Calculated properties

compound & symmetry & system & method & remark & result & experiment \\
\hline
CoCuIrSn & F$\bar{4}$3m & - & WC & - & N(E) within ~0.2 eV of E$_{F}$ 0.601 states/eV per atom; mean Fermi velocity ⟨v$_{F}$⟩ 3.692 10⁵ m/s & - \\
Ir$_{2}$MgTa & P4/mmm & - & optPBE-vdW & - & N(E) within ~0.2 eV of E$_{F}$ 0.664 states/eV per atom; mean Fermi velocity ⟨v$_{F}$⟩ 4.259 10⁵ m/s & - \\
MnPd & P4/mmm & +1% (001) biaxial strain & HSE06 hybrid DFT & not the ground state & N(E) within ~0.2 eV of E$_{F}$ 0.281 states/eV per atom; spin polarization near the Fermi level -21.49 %; highest spin magnetic moment among all atomic sites 4.376 μB & unstrained MnPd (CuAuI type, P4/mmm): ordered moment 4.4 μB (for Mn, 298 K, neutron diffraction) \\
AgTl$_{5}$ & P4/mmm & - & OFR2 & - & N(E) within ~0.2 eV of E$_{F}$ 0.499 states/eV per atom & - \\
AlIrMnNb & F$\bar{4}$3m & - & r2SCAN+SOC & - & N(E) within ~0.2 eV of E$_{F}$ 0.039 states/eV per atom & - \\
Bi$_{2}$Pb$_{7}$ & P$\bar{3}$1m & - & r2SCAN meta-GGA & doubtful: the k-mesh, or the interpolation on it, may be too coarse & N(E) within ~0.2 eV of E$_{F}$ 0.580 states/eV per atom & - \\
SeTeZr & C2/m & uniaxial strain ε = +0.8% along [010] & SOGGA & - & N(E) within ~0.2 eV of E$_{F}$ 0.151 states/eV per atom & - \\
As$_{4}$Bi$_{5}$Se & Immm & using the Bi$_{5}$As$_{4}$Te cell parameters & DFT (PBEsol) & - & N(E) within ~0.2 eV of E$_{F}$ 0.372 states/eV per atom & - \\
HgCd2SnS4 & Cmmm & - & TASK & - & N(E) within ~0.2 eV of E$_{F}$ 0.189 states/eV per atom & - \\
Ge$_{4}$NiZr & P4/mmm & - & rMS-RPBEl & - & N(E) within ~0.2 eV of E$_{F}$ 0.434 states/eV per atom & - \\
SnSb3 & R-3m & - & WC & - & N(E) within ~0.2 eV of E$_{F}$ 0.318 states/eV per atom & - \\
BaSr2CdSb2O & I4mm & - & DFT (PBEsol) & - & N(E) within ~0.2 eV of E$_{F}$ 0.232 states/eV per atom & - \\
Al$_{3}$Cu$_{4}$ & I4/mmm & - & DFT (PBEsol) & - & N(E) within ~0.2 eV of E$_{F}$ 0.192 states/eV per atom & - \\
Nb$_{4}$W$_{5}$ & I4/mmm & uniaxial strain ε = +3.6% along [110] & HSE06 hybrid DFT & - & N(E) within ~0.2 eV of E$_{F}$ 0.498 states/eV per atom; E(ε) − E(0) 12.15 meV/atom; stress along the uniaxial loading direction (positive for tension) 7.114 GPa & - \\
TiTa2NiSi4 & Pmm2 & at 6 GPa & BEEF-vdW & - & N(E) within ~0.2 eV of E$_{F}$ 0.673 states/eV per atom & - \\
F$_{6}$NbSr & Fm$\bar{3}$m & uniaxial strain ε = -2.4% along [110] & r2SCAN meta-GGA & - & N(E) within ~0.2 eV of E$_{F}$ 1.808 states/eV per atom; E(ε) − E(0) 0.704 meV/atom; stress along the uniaxial loading direction (positive for tension) -0.383 GPa & - \\
AgPbY & P6$_{3}$/mmc & - & r2SCAN+rVV10 & - & N(E) within ~0.2 eV of E$_{F}$ 0.396 states/eV per atom & - \\
PtS$_{6}$V$_{2}$ & C2/m & uniaxially strained by +2% along [010], zero transverse strain & r2SCAN+D3(BJ) & - & N(E) within ~0.2 eV of E$_{F}$ 0.183 states/eV per atom; E(ε) − E(0) 3.806 meV/atom; stress along the uniaxial loading direction (positive for tension) 3.340 GPa & - \\
GaInNb$_{2}$Pd$_{4}$ & Pmmm & shear strain of +6.75% between the [001] and [100] directions & DFT-LDA & - & N(E) within ~0.2 eV of E$_{F}$ 0.661 states/eV per atom & - \\
TaCo4Ti5 & P4/mmm & - & MS-PBEl & doubtful: the cells may be in different spin or electronic states, so their differences needn't come from the stated change & N(E) within ~0.2 eV of E$_{F}$ 1.121 states/eV per atom & - \\
Ge$_{6}$Hf$_{2}$Ta & C222 & - & AM05 & - & N(E) within ~0.2 eV of E$_{F}$ 0.290 states/eV per atom & - \\
N$_{4}$Ti$_{3}$V$_{2}$ & C2/m & P = 4 GPa & r2SCAN meta-GGA & - & N(E) within ~0.2 eV of E$_{F}$ 0.266 states/eV per atom; polycrystalline shear modulus in the Voigt-Reuss-Hill approximation 168.9 GPa; isotropic Young's modulus in the Voigt–Reuss–Hill (VRH) scheme 420.6 GPa; Poisson's ratio (Voigt–Reuss–Hill average) 0.245; aggregate compressional wave velocity V$_{P}$ 9.398 km/s; transverse acoustic velocity v$_{T}$ in polycrystalline form 5.460 km/s & - \\
211 MAX phase AlCTa$_{2}$ & - & - & DFT (PBEsol) & - & N(E) within ~0.2 eV of E$_{F}$ 0.343 states/eV per atom; polycrystalline shear modulus in the Voigt-Reuss-Hill approximation 131.5 GPa; isotropic Young's modulus in the Voigt–Reuss–Hill (VRH) scheme 325.6 GPa; c$_{11}$ 362.2 GPa; c$_{12}$ 123.3 GPa; c$_{13}$ 136.9 GPa & shear modulus 121 GPa (polycrystal, experiment), Young's modulus 292 GPa (211 MAX phase) \\
CoFePt & P6$_{3}$/mmc & P = 3 GPa & DFT (PBEsol) & - & N(E) within ~0.2 eV of E$_{F}$ 0.524 states/eV per atom; spin polarization near the Fermi level -49.02 %; highest spin magnetic moment among all atomic sites 2.761 μB; orbital moment of the most magnetic element 0.057 μB & - \\